Calculated properties

Task: estimate the GLLB-SC result for B1 SrO (at p = 12 GPa).
Answer: calculated electronic band gap 6.65 eV
Experimentally, SrO (Fm-3m) at ambient pressure has a band gap of 5.8 eV.

Task: estimate the r²SCAN result for zinc blende AlP (at p = 0.5 GPa).
Answer: calculated electronic band gap 1.90 eV
When AlP (zincblende, F-43m) at ambient pressure is measured, the band gap is 2.45 eV (298 K, indirect).

Task: estimate the GGA-PBE result for Hf<sub>2</sub>Pd (space group I4/mmm) (in the Hf<sub>2</sub>Au lattice).
Answer: calculated electronic band gap 0.00 eV

Task: estimate the HSE06@PBE result for NaCl-type CaTe (at p = 1 GPa).
Answer: calculated electronic band gap 2.24 eV
Experiment gives CaTe (Fm-3m) at ambient pressure an optical gap of 4.1 eV.

Task: estimate the DFT-LDA result for KLaS2 (space group R-3m).
Answer: calculated electronic band gap 2.47 eV
As measured, KLaS2 (R-3m) has a band gap of 3.82 eV (doped, band edge in photoluminescence excitation).

Task: estimate the PBE0@PBE result for Na2Te (space group Fm-3m).
Answer: calculated electronic band gap 3.51 eV

Task: estimate the GGA-PBE result for Al2SbAs (space group P-4m2).
Answer: calculated electronic band gap 0.69 eV

Task: estimate the PBE0@PBE result for rock salt LiCl.
Answer: calculated electronic band gap 8.67 eV
Experimentally, it has a band gap of 9.4 eV (NaCl structure).

Task: estimate the PW91 result for α-Sn (space group Fd-3m) (+2.25% biaxial strain in the (110) plane, other dimensions held).
Answer: calculated electronic band gap 0.00 eV
Experimentally, unstrained Sn (α (gray tin), Fd-3m) has a band gap of 0.0 eV (zero-gap).

Q: What does GGA-PBEsol give for AlB2-type ZrB<sub>2</sub> (+1.6% [11-20] uniaxial strain, lateral dimensions fixed)?
A: The calculated electronic band gap is 0.00 eV.

Q: What does GGA-PBEsol give for CsCl-type TiRu (at p = 1.5 GPa)?
A: The calculated electronic band gap is 0.00 eV.
As measured, TiRu (B2, Pm-3m) at ambient pressure has a band gap of 0 eV (a metal, no gap).

Task: estimate the r²SCAN result for B2 RuGa (space group Pm-3m).
Answer: calculated electronic band gap 0.00 eV

Task: estimate the HSE06@PBE result for AlBN<sub>2</sub> (space group P-4m2) (under biaxial strain of +2% in the (110) plane, other dimensions fixed).
Answer: calculated electronic band gap 4.42 eV

Q: What does GGA-PBE give for B2 AuZn (at p = 20 GPa)?
A: The calculated electronic band gap is 0.00 eV.
As measured, AuZn (CsCl type, Pm-3m) at ambient pressure has a band gap of 0 eV (a metal, no gap).

Task: estimate the GW (G0W0@PBE) result for wurtzite GeC (space group P63mc) (+2% biaxial strain in the (0001) plane).
Answer: calculated electronic band gap 2.86 eV

Task: estimate the GFN1-xTB (tight binding) result for BN (space group Fmm2) ((010)-plane biaxial strain: +1.5%).
Answer: calculated electronic band gap 3.67 eV
Experiment gives unstrained BN (phase not stated) a band gap of 6.4 eV (300 K, indirect).

Q: What does r²SCAN give for WMo<sub>3</sub>N<sub>4</sub> (space group P-6m2)?
A: The calculated electronic band gap is 0.00 eV.

Q: What does GGA-PBEsol give for fcc La (space group Fm-3m) ((001)-plane biaxial strain: +2%)?
A: The calculated electronic band gap is 0.00 eV.
Experiment gives unstrained La (Fm-3m) a band gap of 0 eV (a metal, no gap).

Task: estimate the HSE06@PBE result for beta-Li<sub>3</sub>Sb ((001)-plane biaxial strain: +0.8%).
Answer: calculated electronic band gap 1.14 eV
Experimentally, unstrained Li3Sb (β, Fm-3m) has a band gap of 1.25 eV.

Q: What does LAK give for NiAs-type PtSn (space group P63/mmc) (at 2 GPa)?
A: The calculated electronic band gap is 0.00 eV.
In the lab, PtSn (B8_1, P63/mmc) at ambient pressure shows a band gap of 0 eV (a metal, no gap).

Task: estimate the HSE result for Al<sub>4</sub>As<sub>3</sub>Sb (space group P3m1).
Answer: calculated electronic band gap 1.20 eV

Q: What does HSE06@PBE give for MgAl<sub>2</sub>O<sub>4</sub> spinel (ε_[001] = -1%, uniaxial)?
A: The calculated electronic band gap is 7.09 eV.

Task: estimate the r²SCAN result for B1 NbC (at p = 4 GPa).
Answer: calculated electronic band gap 0.00 eV
In the lab, NbC (NaCl type, Fm-3m) at ambient pressure shows a band gap of 0 eV (a metal, no gap).

Q: What does HSE give for MgS (space group P6<sub>3</sub>mc)?
A: The calculated electronic band gap is 4.57 eV.

Q: What does PW91 give for zinc blende ZnSe (space group F-43m) (ε_[001] = -0.8%, uniaxial)?
A: The calculated electronic band gap is 1.31 eV.
When unstrained ZnSe (zincblende, F-43m) is measured, the band gap is 2.82 eV (direct).

Q: What does PBE+D3(BJ) give for MgZnO2 (space group R3m)?
A: The calculated electronic band gap is 1.74 eV.
In experiments on MgZnO2 (alloy, P63mc), the band gap is 4.5 eV (film).

Task: estimate the LAK result for alpha-B<sub>6</sub>O ((0001)-plane biaxial strain: -1%).
Answer: calculated electronic band gap 2.32 eV

Task: estimate the GGA-PBEsol result for Be<sub>4</sub>SeS<sub>3</sub> (space group P-43m).
Answer: calculated electronic band gap 2.44 eV

Q: What does DFT-LDA give for rutile GeO<sub>2</sub> ((100)-plane biaxial strain: +4.5%)?
A: The calculated electronic band gap is 0.90 eV.
Experiment gives unstrained GeO2 (rutile, P42/mnm) a band gap of 4.68 eV (10 K, optical absorption).

Task: estimate the revPBE result for α-quartz SiO2 (space group P3121).
Answer: calculated electronic band gap 6.44 eV
Experimentally, it has a band gap of 8.9 eV (hexagonal, direct).

Q: What does PBE0 give for zinc-blende CdTe (space group F-43m) (+2.4% biaxial strain in the (001) plane)?
A: The calculated electronic band gap is 1.94 eV.
In the lab, unstrained CdTe (F-43m) shows a band gap of 1.45 eV (298 K).

Task: estimate the r²SCAN result for cubic diamond (C).
Answer: calculated electronic band gap 4.33 eV
When it is measured, the band gap is 5.4 eV (diamond, 0 K).